{"compound": "fluorite-type PtIn2", "system": "Cu on the In site (CuIn), 1 in 16", "method": "r2SCAN", "lattice constant a [Å]": 6.371, "mean distance from the doped site to its 4 nearest neighbours [Å]": 2.746, "change in volume per atom [%]": -1.536}
{"compound": "B2 RhIn", "method": "SCAN+rVV10", "density of states within about 0.4 eV of the Fermi level [states/eV per atom]": 0.488}
{"compound": "Pd6CuGa", "space_group": "P4/mmm", "system": "neutral Ga on the Cu site (GaCu), 32-atom cell", "method": "r2SCAN", "density of states within about 0.4 eV of the Fermi level [states/eV per atom]": 0.831}
{"compound": "Pd3Tl2S2", "space_group": "R-3m", "method": "r2SCAN", "elastic constant C33 [GPa]": 90.74, "elastic constant C44 [GPa]": 19.29, "Poisson's ratio (Hill average)": 0.380, "longitudinal speed of sound in a polycrystal [km/s]": 2.964, "transverse speed of sound in a polycrystal [km/s]": 1.305, "elastic Debye temperature [K]": 161.0}
{"compound": "Sr2Ni2As2N", "space_group": "C2/m", "system": "(010) surface, 5.9 Å film", "method": "r2SCAN", "work function [eV]": 3.69}
{"compound": "tetragonal AgGaS2", "measured": "band gap 2.64 eV (chalcopyrite, 298 K, direct)", "method": "r²SCAN-L", "computed widest gap near the Fermi level [eV]": 1.352, "computed gap between filled and empty levels [eV]": 1.352}
{"compound": "YPt2Sn", "system": "(10-10)-oriented film, about 12 Å thick", "method": "HISS", "computed band gap [eV]": 0.00}
{"compound": "Fe6B2Si", "space_group": "Immm", "system": "Co on the Fe site (CoFe) (10-fold site), 1 in 24", "method": "HSEsol", "density of states within about 0.4 eV of the Fermi level [states/eV per atom]": 0.305, "spin polarisation near the Fermi level [%]": -28.01, "net spin moment of the cell [μB]": 62.23, "largest spin moment on one atom [μB]": 2.939}
{"compound": "LaNiSi2", "space_group": "R-3m", "system": "(11-20) surface, 7.8 Å film", "method": "LDA", "density of states within about 0.2 eV of the Fermi level [states/eV per atom]": 0.430}
{"compound": "MoAl", "space_group": "P4/nmm", "system": "(100) surface, 8.0 Å film", "method": "HSE06", "computed band gap [eV]": 0.00}
{"compound": "NbW4", "space_group": "C2/m", "system": "(110)-oriented surface, 4.2 Å film", "method": "PBEsol", "work function [eV]": 4.55}
{"compound": "chalcopyrite CuInSe2", "space_group": "I-42d", "system": "Fe substituting for Cu, 25% Fe", "method": "PBEsol+DMFT", "largest lasting moment of a d shell in the paramagnet [μB]": 2.839, "largest instantaneous moment of a d shell [μB]": 2.899}
{"compound": "FePdNi4", "space_group": "C2/m", "system": "(110)-oriented surface, 6.4 Å film", "method": "PBEsol+SOC", "work function [eV]": 4.87}
{"compound": "MnS2", "space_group": "R-3m", "method": "rMS-RPBEl", "net moment [μB per atom]": 0.99}
{"compound": "TlBC4N4", "space_group": "C2/c", "system": "P substituting for C, 1 in 16", "method": "GAM", "remark": "doubtful: it includes the strain energy of another functional's geometry", "substitution energy [eV]": 1.83}
{"compound": "ScPdP", "space_group": "P-62m", "method": "PBEsol", "elastic constant C33 [GPa]": 231.9, "elastic constant C44 [GPa]": 87.13, "Poisson's ratio (Hill average)": 0.285, "longitudinal speed of sound in a polycrystal [km/s]": 6.210, "transverse speed of sound in a polycrystal [km/s]": 3.404, "elastic Debye temperature [K]": 454.4}
{"compound": "Zr4TiZn", "space_group": "Cmmm", "system": "(100)-oriented surface, 10.8 Å film", "method": "r2SCAN", "surface energy [J/m²]": 1.62}
{"compound": "MgTiIrGa", "space_group": "F-43m", "method": "MACE-MPA-0+D3(BJ) (machine-learned potential)", "energy of formation [eV per atom]": -0.59}
{"compound": "Ru3PtGeSi3", "space_group": "P4mm", "system": "(110) surface, 8.5 Å film", "method": "HSE06", "remark": "doubtful: it includes the strain energy of another functional's geometry", "surface energy [J/m²]": 1.02}
{"compound": "Ga6S6Te2Se", "space_group": "C2/m", "method": "HSE06+D3(BJ)", "remark": "doubtful: it includes the strain energy of another functional's geometry", "energy of formation [eV per atom]": -0.56}
{"compound": "Ba2Cu2Cd2S5", "space_group": "C2/m", "measured": "band gap 2.21 eV (UV-vis diffuse reflectance)", "method": "HSE06", "computed widest gap near the Fermi level [eV]": 2.220, "computed gap between filled and empty levels [eV]": 2.220}
{"compound": "NbW2Mo", "space_group": "Immm", "method": "r2SCAN", "volume [Å³ per atom]": 16.3}
{"compound": "TaZn3", "space_group": "P4/mmm", "method": "HISS", "density of states within about 0.4 eV of the Fermi level [states/eV per atom]": 0.188}
{"compound": "Ti2Ir2In", "space_group": "P4/mbm", "system": "neutral vacant Ti site (VTi), 30-atom cell, from the pure elements", "method": "HSE06", "remark": "doubtful: it includes the strain energy of another functional's geometry", "defect formation energy [eV]": 4.35}
{"compound": "RhNbO4", "system": "(001)-oriented film, about 13 Å thick (on the ordered crystal's own axes)", "method": "TM", "electron affinity [eV]": 5.47}
{"compound": "Ni3In", "space_group": "I4/mmm", "measured": "Ni3In (P63/mmc): formation enthalpy -46.93 kJ/mol (298.15 K, experimental value quoted from Schmid)", "method": "HSE06", "remark": "doubtful: it includes the strain energy of another functional's geometry", "energy of formation [eV per atom]": -0.03}
{"compound": "KHI2", "space_group": "I4/mcm", "system": "(100) surface, 3.9 Å film", "method": "HSE12s", "ionization potential [eV]": 6.97}
{"compound": "ZrTa2Ru4Ga", "space_group": "C2/m", "method": "PET-MAD-S 1.6 (machine-learned potential)", "volume [Å³ per atom]": 15.8}
{"compound": "NbRh2Cu", "space_group": "P4/mmm", "method": "r2SCAN", "lattice constant a [Å]": 3.978, "lattice constant c [Å]": 3.547}
{"compound": "Mg14GaSn", "space_group": "P4/mmm", "system": "neutral Ga interstitial, 32-atom cell", "method": "PBEsol", "density of states within about 0.4 eV of the Fermi level [states/eV per atom]": 0.396}
{"compound": "NbW2S4Te2", "space_group": "Cm", "system": "two-dimensional (2D) nanosheet, 2 layers", "method": "rev-vdW-DF2", "density of states within about 0.2 eV of the Fermi level [states/eV per atom]": 0.386}
{"compound": "Ca2MgSbBi", "space_group": "Cmc2_1", "method": "r²SCAN+SOC", "remark": "doubtful: it includes the strain energy of another functional's geometry", "energy of formation [eV per atom]": -0.97}